Simulation summary

Compound; Space group; System; observed; Theory; Result
Mg6HfO8; Fm-3m; -; -; r2SCAN meta-GGA; static permittivity 11.6
As3PSi2Zn2; Fmm2; -; -; r2SCAN meta-GGA; "density 4.43 g/cm³; energy above competing phases 49 meV/atom; cohesive energy 3.30 eV/atom"
SSeSi; Pna21; -; -; r2SCAN+rVV10; calculated least direct gap 2.95 eV
AuCsO2Rb2; Pnnm; -; -; r2SCAN meta-GGA; volume 26.7 Å³/atom
F6K2Si; P-3m1; -; F6K2Si (I1_1 type, Fm-3m): refractive index = 1.3391 (at 589 nm); r2SCAN, of the electrons alone, at long wavelengths; "refractive index 1.397; birefringence 0.011"
Sc2(CN2)3; C2/m; -; -; r2SCAN meta-GGA; electronic permittivity 4.32
Cu3Se2TaTe2; Cmm2; -; -; r2SCAN meta-GGA; static permittivity 7.8
Ba2BeP2; Ibam; -; -; r2SCAN+rVV10; "density 4.34 g/cm³; energy above competing phases -10 meV/atom; cohesive energy 4.17 eV/atom"
Nb3Ir; Pm-3n; -; volume = 16.92 Å³/atom (diffraction); r2SCAN meta-GGA; volume 17.1 Å³/atom
AuI2Na; Pmmn; -; -; HSE06 hybrid DFT; "calculated least direct gap 3.91 eV; density 4.98 g/cm³"
CoGa2Y; Cmcm; compare: mixture; -; DFT-LDA; "volume in LDA 16.14 Å³ per atom; formation energy in LDA -0.614 eV per atom"
L12 InMg3; Pm-3m; -; -; linear response in PBEsol; electron-phonon coupling λ 0.37
F6TaTl; R-3; -; -; r2SCAN, of the electrons alone, at long wavelengths; "refractive index 1.589; birefringence 0.029"
BaAl2Te4; P4/nbm; -; -; r2SCAN+rVV10; calculated least direct gap 1.94 eV
Ga19N18Na6; P3m1; -; -; r2SCAN meta-GGA; volume 13.9 Å³/atom
ZnSO4; Cmcm; -; -; r2SCAN+rVV10; net moment 0.00 μB/atom
Ag2HgI4; I-42m; -; Ag2HgI4 (I-4): band gap = 2.45 eV (nanostructure, diffuse reflectance); HSE06 hybrid DFT; calculated least direct gap 2.09 eV
AuScTe; R-3m; -; -; r2SCAN meta-GGA; energy of formation -0.88 eV/atom
O2Si; Cmc21; -; O2Si (P42/mnm): optical gap = 8.75 eV (single crystal, 290 K, optical absorption threshold); HSE06 hybrid DFT; calculated least direct gap 7.72 eV
Ba4ORbSb3; I4/mcm; -; -; r2SCAN+rVV10; "density 5.11 g/cm³; energy above competing phases -29 meV/atom; cohesive energy 3.90 eV/atom"
ScNbC2; R-3m; -; -; phonons alone in r2SCAN, at 300 K; mean free path of electrons at 300 K in r2SCAN 12.0 nm
H3RhSr; Pm-3m; -; -; PBEsol with the coupling to phonons; Sommerfeld coefficient γ 2.54 mJ/(mol K²)
Ge2Sb2Te; R-3m; -; -; r2SCAN+rVV10; energy of formation 0.12 eV/atom
FrO6TaU; P21; -; -; DFT (PBEsol); energy of formation -2.88 eV/atom